Simulation summary

Mn (Fm-3m), (001) surface, 7.0 Å film; DFT (PBEsol) (remark: doubtful); electron work function 4.38 eV; vs measured: Mn (I-43m): work function = 4.1 eV (photoelectric)
TiAu4 (I4/m), (110)-oriented surface, 9.1 Å thick; WC; electron work function 5.03 eV
B20 nickel monosilicide, (001)-oriented surface, 6.7 Å thick; vdW-DF2; electron work function 4.62 eV; vs measured: NiSi (Pnma): work function = 4.82 eV
HfNbAl6 (C2/m), (010) surface, 9.7 Å film; DFT (r2SCAN); electron work function 4.32 eV
Rb2SbCl6 (Fm-3m), (111)-oriented surface, 17.5 Å thick; DFT (PBE); electron work function 5.18 eV
3R-NbSe2 (R3m), sheet, 2 layers; rev-vdW-DF2; electron work function 5.74 eV; vs measured: NbSe2 (P63/mmc): work function = 5.9 eV
WMo (Cmmm), (100)-oriented surface, 7.9 Å thick; DFT (PBEsol); electron work function 4.15 eV
Pt2GeSi (P2_1/c), (001)-oriented surface, 11.0 Å thick; DFT (PBEsol); electron work function 4.93 eV
D022 NbPd3 (I4/mmm), (100)-oriented surface, 7.8 Å thick; DFT (PBE); electron work function 4.57 eV
Nb4C3 (R3m), (11-20)-oriented surface, 4.7 Å thick; DFT (PBEsol); electron work function 3.81 eV
FeCoPt2 (Pmmm), (110)-oriented surface, 8.7 Å thick; DFT (PBEsol); electron work function 5.25 eV
orthorhombic nickel monogermanide, (100)-oriented surface, 5.3 Å thick; DFT (PBE); electron work function 4.45 eV
Ge2SSe, neutral S-on-Ge antisite (next to 1 S and 2 Se) in a sheet, 32-atom cell; DFT (PBE) (remark: doubtful: the k-mesh, or the interpolation on it, may be too coarse); electron work function 4.22 eV
MnP-type FeP (Pnma), (100) surface, 10.2 Å film; DFT (PBEsol) (remark: not the ground state); electron work function 5.02 eV
Mo2VS4Se2 (Cm), nanosheet, 2 monolayers; PBE+D3(BJ) (remark: doubtful); electron work function 5.44 eV
ScBN2 (C2/m), (001)-oriented surface, 9.8 Å thick; DFT (PBE); electron work function 4.32 eV
AuIn2Sb2 (P2/c), (001)-oriented surface, 8.6 Å thick; PBE+D3(BJ); electron work function 4.32 eV
C2AsPTe, nanosheet; DFT (PBEsol); electron work function 4.76 eV
rutile vanadium(IV) oxide (P4_2/mnm), (001)-oriented surface, 7.0 Å thick; DFT (PBEsol); electron work function 4.71 eV; vs measured: VO2 (P21/c): work function = 4.81 eV
Pt2Ga3 (P-3m1), (0001)-oriented surface, 15.6 Å thick; DFT (PBE); electron work function 4.33 eV
GaSn (P63/mmc), (10-10) surface, 11.5 Å film; DFT (LDA); electron work function 4.22 eV
BaSn5 (P6/mmm), (11-20)-oriented surface, 10.7 Å thick; r²SCAN+rVV10; electron work function 3.91 eV
W (Im-3m), (110) surface, 11.3 Å film; DFT (PBE); electron work function 4.75 eV; vs measured: work function = 5.25 eV (bcc, single crystal, (110) face, field emission retarding potential)
SnPt2S6, As substituting for S (next to 1 Pt and 2 Sn) in a sheet, 1 in 18; DFT (PBEsol) (remark: doubtful); electron work function 5.82 eV